Calculations on the (11-20) surface plane of HfSiC2 (R3m) (thickness t = 8.3 Å) with WC yield an EA of 2.87 eV.
With HSE06@PBE, we obtain for a sheet of InGaSe2 (R3m) (3 layers) (remark: doubtful) an EA of 4.62 eV.
Calculations on the (11-20) surface plane of CdHgSSe (R3m) (thickness t = 8.5 Å) with DFT (PBE) yield an EA of 4.53 eV.
With DFT (LDA), we obtain for the (010) surface plane of Sn4GeS3Te2 (R3m) (thickness t = 6.2 Å) an EA of 4.31 eV.
Calculations on a sheet of GeBi2Te4 (R-3m) (1 layer) with LDA+SOC yield an EA of 4.89 eV.
With rev-vdW-DF2, we obtain for the (110) surface of YAl2N3 (Cmc21) (15.0 Å film) an EA of 2.11 eV.
With DFT (PBE), we obtain for sulfur substituting for selenium (SSe) in a sheet of Sb2SeTe2 (1 of 7 replaced) (remark: doubtful) an EA of 4.23 eV.
With PBE0@PBE, we obtain for a sheet of Ge4Te3S an EA of 2.91 eV.
Calculations on the (100) surface plane of Al4BSb5 (Imm2) (thickness t = 8.4 Å) with hybrid DFT (HSE06) yield an EA of 4.21 eV.
With DFT (PBE), we obtain for the (010) surface of SnSiO4 (Cmmm) (12.9 Å film) an EA of 5.71 eV.
With PBE+D3, we obtain for a sheet of Bi4Sb2Te9 (C2/m) (1 layer) an EA of 4.21 eV.
Calculations on a sheet of SnSSe (P3m1) (3 layers) with optB88-vdW (remark: doubtful) yield an EA of 5.83 eV.
Calculations on a sheet of ScBiSb2Se2Te4 with hybrid DFT (HSE06) (remark: doubtful) yield an EA of 4.45 eV.
Calculations on the (010) surface plane of SnGeO4 (Cmmm) (thickness t = 13.1 Å) with DFT (PBEsol) yield an EA of 6.51 eV.
With DFT (PBEsol), we obtain for the (110) surface of chalcopyrite MgSiN2 (I-42d) (6.5 Å film) an EA of 2.92 eV.
With LAK, we obtain for the (11-20) surface plane of potassium zinc phosphide K4ZnP2 (R-3m) (thickness t = 5.7 Å) an EA of 1.52 eV.
With r²SCAN+D3(BJ), we obtain for a sheet of In6Se5S (Cm) (1-layer) an EA of 4.24 eV.
Calculations on the (11-20) surface plane of Cd5STe4 (R3m) (thickness t = 6.9 Å) with DFT (PBE) yield an EA of 3.94 eV.
Measurements on the (110) surface of InP (F-43m) find an electron affinity of 4.4 eV ((110) face, derived from the photoelectric threshold). With HSE06@PBE, we obtain for the (110) surface of zinc-blende InP (F-43m) (12.6 Å film) an EA of 3.98 eV.
Calculations on the (010) surface plane of Ge2SeTe (Cm) (thickness t = 12.1 Å) with WC yield an EA of 4.11 eV.
In the lab, the (10-10) surface of ZnO (P63mc) shows an electron affinity of 4.6 eV (single crystal, (10-10) face, sputtered and annealed, extrapolated to time zero after annealing, ARUPS). With PBE0@PBE, we obtain for the (10-10) surface plane of wurtzite ZnO (thickness t = 8.5 Å) an EA of 4.42 eV.
With PBE+D3(BJ), we obtain for a sheet of BiSbTe3 (C2/m) (1-layer) an EA of 4.21 eV.
Experimentally, SiO2 (amorphous) has an electron affinity of 0.9 eV (298 K). Calculations on the (100) surface plane of SiO2 (I41/amd) (thickness t = 7.0 Å) with DFT (PBE) yield an EA of 2.70 eV.
With r²SCAN+D3(BJ)-ATM, we obtain for the (100) surface plane of indium gallium arsenide InGa2As3 (Imm2) (thickness t = 8.2 Å) an EA of 3.83 eV.